Calculated properties

With LDA, we obtain for MgMnPCl (R3m) (remark: not the ground state; doubtful) a ΔE$_f$ of -0.67 eV per atom. With MACE-MPA-0+D3(BJ) (machine-learned potential), we obtain for Ba$_2$BiTaO$_6$ (No. 38) (initial space group Cm) a ΔE$_f$ of -2.68 eV per atom. Calculations on ordered InSe$_{0.5}$S$_{0.5}$ (No. 160) with LDA yield a ΔE$_f$ of -0.54 eV per atom. Calculations on MgB$_2$F$_8$ (No. 164) with PBE+D3(BJ) yield a ΔE$_f$ of -3.04 eV per atom. Calculations on LiNbO$_3$ (lithium metaniobate) (No. 15) with PBE yield a ΔE$_f$ of -2.53 eV per atom. In experiments on LiNbO3 (rhombohedral, R3c), the formation enthalpy is -1342 kJ/mol (powder, 298 K, oxide melt solution calorimetry with thermochemical cycle). With PBE+D3(BJ), we obtain for Li$_2$Ag$_3$In$_3$ (No. 8) a ΔE$_f$ of -0.19 eV per atom. Calculations on ordered Sc$_{0.5}$Al$_{0.5}$N (No. 74) with MACE-MPA-0 (machine-learned potential) yield a ΔE$_f$ of -1.50 eV per atom. Calculations on AgAu2N (P4/mmm) with PBEsol yield a ΔE$_f$ of 0.74 eV per atom.